Simulation summary

According to HSE06, on the structure from r²SCAN+U, Sr4CrTiV2O12 [Cmmm] has an electronic permittivity of 5.86.
At the r²SCAN level, Zn3Li [#191] shows a magnetic moment of 0.00 μB/atom.
At the r²SCAN level, RaGeO3 [#194] shows a bulk modulus of 90 GPa.
At the r²SCAN level, HfTiTaMo [F-43m] (remark: the magnetic order is undecided) shows a largest atomic moment of 0.41 μB, a magnetisation of 0.16 T, a size of the spin polarisation at Fermi level of 11 % and a lead of parallel spins over the best other order of 0.0 meV per magnetic atom.
According to Boltzmann equation in r²SCAN, Ga3Fe2N5 [#44] (temperature: 300) has a mean width of the phonons, as a share of their frequency, at 300 K by the Boltzmann equation in r2SCAN of 0.31 % and a share of the lattice thermal conductivity that is tunnelling between modes at 300 K by the Boltzmann equation in r2SCAN of 0.46 %.
According to r²SCAN+rVV10, AlIn3Na4Te8 [#111] has a volume of 30.3 Å³/atom.
At the r²SCAN+rVV10 with the gap of HSE06, with independent particles level, HfPt2S4 [#88] shows a film's extinction coefficient k at 248 nm of 1.74 and a film's refractive index n at 248 nm of 3.26.
At the r²SCAN level, the (105) facet of Ti3ON [#44] shows a surface energy of 1.82 J/m2.
According to r²SCAN, Ga3Cu4Ge [#146] has a calculated band gap of 0.00 eV.
According to r²SCAN, TbB12 [#225] has a shear modulus of 212.8 GPa and a Young's modulus of 485 GPa.
At the HSE level, Ga5Al3O12 [P1] shows a magnetic moment of 0.00 μB/atom.
According to r²SCAN+rVV10, SnGa2LiSb [#160] has a shear modulus of 36 GPa and a Young's modulus of 87 GPa.
At the phonons alone in r²SCAN, at 300 K level, Zr2ScB6 [#191] (spin-orbit: if heavy) shows a phonon-limited resistivity at 300 K in r2SCAN, with any correction for spin-orbit coupling of 6.53 μΩ cm and a mean free path of electrons at 300 K in r2SCAN, with any correction for spin-orbit coupling of 23.9 nm.
According to PBEsol+U, V5MnO12 [#12] has an electronic permittivity of 13.63, a lowest optical vibration at Γ of -289 cm⁻¹, a highest vibration at Γ, with the longitudinal shift of 954 cm⁻¹ and a largest principal refractive index of 4.68.
According to r²SCAN, Ba4Y3AgAl4O15 [P3m1] has a volume of 13.9 Å³/atom.
At the r²SCAN level, the (10-10) facet of AuMg2 [#180] shows a surface energy of 0.82 J/m2.
According to HSE, SnBaGe [#62] has a calculated least direct gap of 0.87 eV and a calculated band gap with spin-orbit coupling of 0.78 eV.
According to r²SCAN, CoNaGe2O6 [#8] (temperature: 300) has a lattice thermal conductivity along c at 300 K by the Boltzmann equation in r2SCAN of 2.27 W/(m K).
At the r²SCAN+U level, Ni3Hg2SbO8 [#96] shows a formation energy of -1.08 eV/atom.
At the Boltzmann equation in PET-MAD, on a structure that the potential relaxed and DFT didn't level, V4NaO10F [#42] (temperature: 300) shows a mean lattice thermal conductivity at 300 K by the Boltzmann equation in a learned potential of 1.57 W/(m K), a lattice thermal conductivity in its best direction at 300 K by the Boltzmann equation in a learned potential of 2.32 W/(m K), a lattice thermal conductivity in its worst direction at 300 K by the Boltzmann equation in a learned potential of 0.73 W/(m K), a ratio of the best direction's lattice thermal conductivity to the worst's at 300 K by the Boltzmann equation in a learned potential of 3.15, a mean lattice thermal conductivity with one isotope of each element at 300 K by the Boltzmann equation in a learned potential of 1.57 W/(m K) and a mean width of the phonons, as a share of their frequency, at 300 K by the Boltzmann equation in a learned potential of 6.30 %.
At the r²SCAN+U+rVV10 level, Mn4Pb3SrS4Br8 [#6] shows a shear modulus of 20 GPa and a Young's modulus of 52 GPa.
According to r²SCAN+U, OsCuRb2O6 [#139] (temperature: 300) (remark: without scattering by spins) has a lattice thermal conductivity in its best direction at 300 K by the Boltzmann equation in r2SCAN+U of 4.68 W/(m K), a mean lattice thermal conductivity with one isotope of each element at 300 K by the Boltzmann equation in r2SCAN+U of 3.52 W/(m K), a lattice thermal conductivity along a at 300 K by the Boltzmann equation in r2SCAN+U of 4.68 W/(m K), a lattice thermal conductivity along b at 300 K by the Boltzmann equation in r2SCAN+U of 4.68 W/(m K) and a lattice thermal conductivity along c at 300 K by the Boltzmann equation in r2SCAN+U of 1.12 W/(m K).
At the r²SCAN level, AlN [#181] shows a volume of 9.4 Å³/atom. As measured, AlN (P63mc) has a volume of 10.43 Å³/atom (diffraction).
According to HSE, rutile HfO2 (temperature: 300, grain: 20) has a lattice thermal conductivity in its best direction at 300 K by the Boltzmann equation in HSE06 of 36.36 W/(m K), a mean lattice thermal conductivity with one isotope of each element at 300 K by the Boltzmann equation in HSE06 of 27.95 W/(m K), a share of the heat-carrying phonons' scattering that is by four-phonon collisions at 300 K by the Boltzmann equation in HSE06 of 5.0 %, a free path beyond which half of the heat is carried at 300 K by the Boltzmann equation in HSE06 of 59.2 nm, a lattice thermal conductivity along a at 300 K by the Boltzmann equation in HSE06 of 23.48 W/(m K) and a lattice thermal conductivity along b at 300 K by the Boltzmann equation in HSE06 of 23.48 W/(m K). In experiments on HfO2 (phase not stated), the thermal conductivity is 1.67 W/(m K) (311 K).